PBE run on ZrV3N4 (space group R-3m, #166), at 2 GPa finished: calculated Eg = 0.00 eV
r2SCAN run on NaBiSn2O6 (space group P4mm, #99), at 4.5 GPa finished: me* = 0.31 m₀
PET-MAD-S 1.6 (machine-learned potential) run on theta-Al2O3 (space group C2/m, #12), under biaxial strain of -1% in the (001) plane finished: V/N = 9.2 Å³ per atom [lab value: unstrained Al2O3 (C2/m): volume = 9.37 Å³/atom (diffraction)]
LAK run on BiSb3SeTe5 (space group Imm2) finished: calculated Eg = 0.00 eV
PBEsol run on RuCoPdSi6 (space group Imm2, #44) finished: crystal density = 5.661 g cm⁻³, average nearest-neighbor distance = 2.329 Å, a-axis lattice constant = 3.814 Å, b-axis lattice constant = 6.197 Å, c-axis length = 10.79 Å, mean Pd-site bond distance (CN = 8) = 2.533 Å
GLLB-SC run on Cs2HgCl4 (space group P21, #4), under biaxial strain of +1.6% in the (010) plane finished: calculated Eg = 5.21 eV
PBEsol run on LaSb2AlO6 (space group R3, #146), at 7.5 GPa finished: calculated Eg = 2.49 eV
MACE-MPA-0 (machine-learned potential) run on YMn2Ge2C (space group P4/mmm, #123), +2.25% [100]/[001] shear strain finished: E_strain = 1.463 meV/atom, shear component of the stress tensor = 1.461 GPa
WC+SOC run on RhTe (space group P63mc, #186) finished: calculated Eg = 0.00 eV
PBEsol run on Ga2PAs (space group P3m1) finished: V/N = 21.3 Å³ per atom
HSE06@PBE run on HfZrGeSiS8 (space group I-4) finished: calculated Eg = 1.10 eV
PBEsol run on Cs2CuAsBr6 (space group Fm-3m) (remark: doubtful: the gap is so narrow that the bands may be inverted) finished: me* = 0.24 m₀
PBEsol run on Nb4SiS4, ultrathin sheet finished: average nearest-neighbor distance = 2.488 Å, thickness between the outermost atoms = 6.607 Å, a-axis lattice constant = 4.587 Å, b-axis lattice constant = 9.381 Å, mean S-site bond distance (CN = 4) = 2.560 Å
PBEsol run on alpha-Si3N4, under biaxial strain of +0.5% in the (0001) plane (remark: doubtful) finished: reciprocal of the direction-averaged inverse hole effective mass = 1.345 m₀
PBEsol run on ScInN2 (space group R-3m), +2% biaxial strain in the (0001) plane, other dimensions held (remark: without LO-TO splitting) finished: highest Γ-point phonon frequency = 578 cm^-1
PBE run on HfTiSn2O8 (space group P3m1, #156), +1.5% [0001] uniaxial strain, lateral dimensions fixed finished: E_strain = 1.881 meV/atom, tension-positive uniaxial stress = 1.604 GPa
PBEsol run on GaAl3N4 (space group P-4m2, #115), under biaxial strain of -3.6% in the (110) plane finished: V/N = 10.3 Å³ per atom
LDA run on Al2PAs (space group Pmn21, #31) (remark: doubtful) finished: static dielectric constant = 11.0
PBE run on SnSi4Ge5 (space group I-4m2, #119), under biaxial strain of +3% in the (001) plane finished: E_strain = 15.19 meV/atom, average of the two in-plane principal stresses (tension taken as positive) = 3.391 GPa
optB88-vdW run on Nb2Mo3 (space group I4/mmm, #139) finished: V/N = 16.8 Å³ per atom
MACE-MPA-0 (machine-learned potential) run on MoPt2-type WPt2 finished: E_f = -0.35 eV/atom
PBE run on HfTi3 (space group Imm2, #44), uniaxially strained by +1.2% along [100] finished: calculated Eg = 0.00 eV
PBEsol0 run on Cs2PbCl3I3 (space group R3m, #160) finished: calculated Eg = 1.07 eV
LDA run on Ge4SSeTe2 (space group Pm) finished: me* = 0.21 m₀
PBE+D3(BJ) run on Mo2VReS8 (space group P-6m2, #187), under biaxial strain of +2% in the (0001) plane finished: strain along the (0001) plane normal = -0.725 %
PBEsol run on CsCu2Cl3 (space group Cmcm, #63), under biaxial strain of +0.8% in the (001) plane finished: calculated Eg = 1.91 eV [lab value: CsCu2Cl3 (Cmcm): optical gap = 4.33 eV (film, 90 K, optical absorption)]
PBE run on PbHgSe2 (space group R-3m, #166), at 3 GPa finished: relative volume change = -5.094 %
revPBE+D3 run on CuZn2O3 (space group P3m1, #156) finished: highest spin magnetic moment among all atomic sites = 0.045 Bohr magnetons
PBE run on CoPt (space group Pm-3m, #221) (remark: doubtful: the cell is unstable against strain in DFT) finished: elastic stiffness coefficient c11 = 117.3 GPa, elastic stiffness coefficient c12 = 252.6 GPa, elastic stiffness coefficient c44 = 122.8 GPa
r2SCAN run on Rb2MnCu3F10 (space group P-1) finished: magnetic moment per atom = 0.25 μB per atom
PBE run on Ca2SnTeO6 (space group C2/m, #12), under biaxial strain of +1.5% in the (001) plane finished: maximum first-shell bond length around tin = 2.137 Å, strain along the (001) plane normal = -1.310 %
PBEsol run on Cs2PbO3 (space group Cmc21, #36) finished: a-axis lattice constant = 11.32 Å, b-axis lattice constant = 7.720 Å, c-axis length = 6.088 Å, crystal density = 6.505 g cm⁻³, average nearest-neighbor distance = 2.389 Å, minimum first-shell distance around Cs = 2.929 Å [lab value: a = 11.32, b = 7.84, c = 6.05 Å (on the paper's own axes)]